{"formula": "trigonal Ag2PdF6", "sg": "P-31m", "xc": "DFT-r2SCAN", "V/N [Å³/atom]": 14.2}
{"formula": "Li10Mn8Ni9Ge9", "sg": "I-4m2", "xc": "DFT-r2SCAN", "V/N [Å³/atom]": 12.5}
{"formula": "monoclinic RuAsPo", "sg": "P21/c", "xc": "DFT-r2SCAN", "V/N [Å³/atom]": 21.2}
{"formula": "rhombohedral RbMnCl4", "sg": "R-3", "xc": "DFT-PBE", "V/N [Å³/atom]": 29.8}
{"formula": "monoclinic RbBaMoSCl4", "sg": "C2/m", "xc": "r2SCAN+U+rVV10", "V/N [Å³/atom]": 26.6}
{"formula": "trigonal ordered Hf0.2Ti0.8Te2", "sg": "P-3m1", "xc": "r2SCAN+D4", "V/N [Å³/atom]": 28.4}
{"formula": "hexagonal KTaN2", "sg": "P63/mmc", "xc": "DFT-r2SCAN", "V/N [Å³/atom]": 13.7}
{"formula": "tetragonal NaLi4GaS4", "sg": "I-4", "xc": "HSEsol", "V/N [Å³/atom]": 18.3}
{"formula": "orthorhombic BaSc2O4", "sg": "Cmcm", "xc": "DFT-PBE", "V/N [Å³/atom]": 13.7, "experimental value": "BaSc2O4 (C2/c): volume 14.01 Å³/atom (diffraction)"}
{"formula": "tetragonal K2RhF4", "sg": "I4/mmm", "xc": "DFT-r2SCAN", "V/N [Å³/atom]": 16.8}
{"formula": "TlLaZrS6", "sg": "Pmmm", "xc": "r2SCAN+rVV10", "V/N [Å³/atom]": 24.2}
{"formula": "Sr2Rh3Pd", "sg": "R-3m", "xc": "DFT-PBEsol", "V/N [Å³/atom]": 18.7}
{"formula": "Cs2ZnFeO4", "sg": "I-4", "xc": "r2SCAN+rVV10", "V/N [Å³/atom]": 17.5}
{"formula": "tetragonal Mo5SiB2 (molybdenum borosilicide)", "sg": "I4/mcm", "case": "no spin", "xc": "DFT-r2SCAN", "V/N [Å³/atom]": 12.6, "experimental value": "Mo5SiB2 (I4/mcm): volume 12.46 Å³/atom (diffraction)"}
{"formula": "orthorhombic Cs2Zn2BeSe4", "sg": "C222", "xc": "r2SCAN+rVV10", "V/N [Å³/atom]": 27.1}
{"formula": "tetragonal CsHg2GaS4", "sg": "I-42m", "xc": "r2SCAN+rVV10", "V/N [Å³/atom]": 25.6}
{"formula": "rhombohedral KNi3TlS2", "sg": "R-3m", "xc": "r2SCAN+rVV10", "V/N [Å³/atom]": 20.4}
{"formula": "orthorhombic LaAgGa", "sg": "Imm2", "xc": "DFT-r2SCAN", "V/N [Å³/atom]": 23.6}
{"formula": "EuSe2", "sg": "I4/mcm", "xc": "DFT-PBE", "V/N [Å³/atom]": 26.1}
{"formula": "tetragonal MnUOTe", "sg": "P4/nmm", "xc": "r2SCAN+rVV10", "V/N [Å³/atom]": 18.8}
{"formula": "orthorhombic Zn4TlAs3", "sg": "Amm2", "xc": "DFT-r2SCAN", "V/N [Å³/atom]": 22.3}
{"formula": "monoclinic CsGaO2", "sg": "C2/c", "xc": "DFT-r2SCAN", "V/N [Å³/atom]": 21.6}
{"formula": "monoclinic ordered In0.25Al0.75P", "sg": "P21", "xc": "r2SCANh", "V/N [Å³/atom]": 21.6}
{"formula": "NaCu2NbS4", "sg": "Ama2", "xc": "DFT-r2SCAN", "V/N [Å³/atom]": 23.9, "experimental value": "volume 23.76 Å³/atom (293 K, diffraction)"}
{"formula": "hexagonal Os2B3", "sg": "P63/mmc", "xc": "DFT-r2SCAN", "V/N [Å³/atom]": 9.6}
{"formula": "trigonal BaAlGeH", "sg": "P3m1", "xc": "DFT-HSE06", "V/N [Å³/atom]": 21.4, "experimental value": "volume 21.32 Å³/atom (300 K, diffraction)"}
{"formula": "tetragonal PtHf2O6", "sg": "P42/mnm", "xc": "DFT-r2SCAN", "V/N [Å³/atom]": 12.1}
{"formula": "tetragonal CsCuCdSe2", "sg": "I-4m2", "xc": "DFT-r2SCAN", "V/N [Å³/atom]": 27.4}
{"formula": "zinc-blende MgSe", "sg": "F-43m", "xc": "r2SCAN+rVV10", "V/N [Å³/atom]": 26.1}
{"formula": "tetragonal LaBiO2Te", "sg": "I4mm", "xc": "r2SCAN+D4", "V/N [Å³/atom]": 21.1}
{"formula": "orthorhombic LuB2C4", "sg": "Cmmm", "xc": "DFT-r2SCAN", "V/N [Å³/atom]": 9.7}
{"formula": "RbNaO2", "sg": "P63/mmc", "xc": "DFT-r2SCAN", "V/N [Å³/atom]": 16.7}